{"formula": "B2 AuZn", "sg": "Pm-3m", "case": "at 8 GPa", "xc": "PBE", "average DOS within approximately ±0.2 eV of the Fermi level [states/eV per atom]": 0.230, "average Fermi velocity [10⁵ m/s]": 14.91}
{"formula": "BaAl2HfO6", "sg": "#11", "xc": "PBEsol", "theoretical band-gap energy [eV]": 2.2}
{"formula": "Au2HgInSn", "sg": "#187", "xc": "PBE+D3(BJ)", "mean atomic volume [Å3/atom]": 23}
{"formula": "HfVO4", "sg": "#119", "xc": "PBEsol", "average DOS within approximately ±0.2 eV of the Fermi level [states/eV per atom]": 0.559, "degree of spin polarisation around EF [%]": 95.41, "maximum local spin moment [μ_B]": 0.986, "E − E(P21/c) [meV per atom]": 18.43}
{"formula": "NiCl2", "sg": "#164", "xc": "MS2", "maximum local spin moment [μ_B]": 1.593, "measured": "NiCl2 (R-3m): ordered moment = 2.11 μB (for Ni)"}
{"formula": "HfO2", "sg": "Pca21", "case": "-1.2% biaxial strain in the (001) plane", "xc": "PBEsol", "longest Hf–X distance (X = first-shell neighbor) [Å]": 2.199, "out-of-plane strain ε⊥ for the (001) orientation [%]": 0.819}
{"formula": "AuHg", "sg": "#194", "xc": "PET-OMAD-S (machine-learned potential)", "mean atomic volume [Å3/atom]": 22}
{"formula": "ZrMoN2", "sg": "#164", "case": "+1.5% biaxial strain parallel to (11-20)", "xc": "PBE", "out-of-plane strain ε⊥ for the (11-20) orientation [%]": -0.988}
{"formula": "Sr2NH", "sg": "#166", "case": "in the unit cell of Sr2NF", "xc": "PBE", "theoretical band-gap energy [eV]": 1.8}
{"formula": "ZnSnO2", "sg": "#11", "case": "under an applied pressure of 9 GPa", "xc": "PBE+D3(BJ)", "mean atomic volume [Å3/atom]": 13}
{"formula": "Zn4GeSiO8", "sg": "#82", "case": "+2% strain along [110], no Poisson relaxation", "xc": "PBE", "mean nearest-neighbour (NN) spacing [Å]": 1.800, "minimum first-shell distance around Ge [Å]": 1.782, "longest Ge–X distance (X = first-shell neighbor) [Å]": 1.785}
{"formula": "TiSi2", "sg": "#225", "xc": "WC", "electronic density of states at the Fermi level N(EF) [states/eV per atom]": 1.266, "average Fermi velocity [10⁵ m/s]": 3.139}
{"formula": "3C-GeC", "xc": "PET-OMAD-S+D3(BJ) (machine-learned potential)", "remark": "without LO-TO splitting", "highest phonon wavenumber at q = 0 (without LO–TO splitting) [1/cm]": 670}
{"formula": "NbMo3", "sg": "#221", "xc": "MACE-MPA-0 (machine-learned potential)", "remark": "doubtful: the cell is unstable against strain in DFT", "second-order elastic constant C11 [GPa]": 65.95, "second-order elastic constant C12 [GPa]": 262.4, "second-order elastic constant C44 [GPa]": -59.36}
{"formula": "In2AlP2Sb", "sg": "#44", "case": "in the unit cell of In2AlAs2Sb", "xc": "PET-OMat-S (machine-learned potential)", "remark": "without LO-TO splitting", "highest phonon wavenumber at q = 0 (without LO–TO splitting) [1/cm]": 326}
{"formula": "LiBaF3", "sg": "#221", "xc": "PBEsol", "remark": "without LO-TO splitting", "highest phonon wavenumber at q = 0 (without LO–TO splitting) [1/cm]": 397}